When Li3PO4 (Pnma) is measured, the optical gap is 8.16 eV (single crystal, 293 K, optical absorption edge at K = 100 cm-1). Within r2SCAN+rVV10, β-Li3PO4 is found to have a calculated least direct gap of 6.94 eV. Within hybrid DFT (HSE06), HfNH (R-3m) is found to have a calculated least direct gap of 3.02 eV. Within hybrid DFT (HSE06), Ba2Se2S (I41md) is found to have a calculated least direct gap of 1.56 eV. Na2(NO3)I (P2/c) was studied in DFT (r2SCAN), where its calculated least direct gap equals 2.87 eV. Ba2AlTaO6 (Fm-3m) was studied in hybrid DFT (HSE06), where its calculated least direct gap equals 5.18 eV. Within hybrid DFT (HSE06), BaAs4O6Te (P6/mmm) is found to have a calculated least direct gap of 2.23 eV. Tl2CdCl4 (P21) was studied in hybrid DFT (HSE06), where its calculated least direct gap equals 4.57 eV. PdHf2S6 (P-3m1) was studied in hybrid DFT (HSE06), where its calculated least direct gap equals 1.66 eV. Sr3Ti2Ta2O12 (R32) was studied in hybrid DFT (HSE06), where its calculated least direct gap equals 3.54 eV. Within hybrid DFT (HSE06), tetragonal CsPb2Cl5 (I4/mcm) is found to have a calculated least direct gap of 4.95 eV. Measurements on YPtSb (F-43m) find a band gap of 0.16 eV (high-temperature resistivity). Within r2SCANh, YPtSb (F-43m) is found to have a calculated least direct gap of 0.93 eV and a density of 9.51 g/cm³. In experiments on InPO4 (Cmcm), the density is 4.91 g/cm³ (orthorhombic, calculated from lattice parameters). CrVO4-type InPO4 was studied in r2SCANh, where its calculated least direct gap equals 4.60 eV and its density equals 4.81 g/cm³. Na3SbO3 (I-43m) was studied in DFT (r2SCAN), where its calculated least direct gap equals 3.44 eV. Ba2HfS4 (I4/mmm) was studied in hybrid DFT (HSE06), where its calculated least direct gap equals 1.78 eV. PrAlO3 (R-3c) was studied in hybrid DFT (HSE06) (remark: 4f levels left out), where its calculated least direct gap equals 5.63 eV. Within hybrid DFT (HSE06), CaSnAs2 (I4/mcm) is found to have a calculated least direct gap of 0.81 eV. LaCu2GaSe4 (I-42m) was studied in hybrid DFT (HSE06), where its calculated least direct gap equals 0.86 eV. CdZnP2O7 (C2) was studied in DFT (r2SCAN), where its calculated least direct gap equals 4.66 eV. CdBeO2 (Pna21) was studied in hybrid DFT (HSE06), where its calculated least direct gap equals 3.13 eV. Zn3S2F2 (I-4m2) was studied in hybrid DFT (HSE06), where its calculated least direct gap equals 3.80 eV. Within hybrid DFT (HSE06), Cs4GeO4 (P-1) is found to have a calculated least direct gap of 4.27 eV. CsKMg2F6 (P4/mmm) was studied in hybrid DFT (HSE06), where its calculated least direct gap equals 9.28 eV. Cs2SnCl4 (I4/mmm) was studied in hybrid DFT (HSE06), where its calculated least direct gap equals 1.97 eV. ZnNiSb2F16 (P-1) was studied in hybrid DFT (HSE06), where its calculated least direct gap equals 3.11 eV.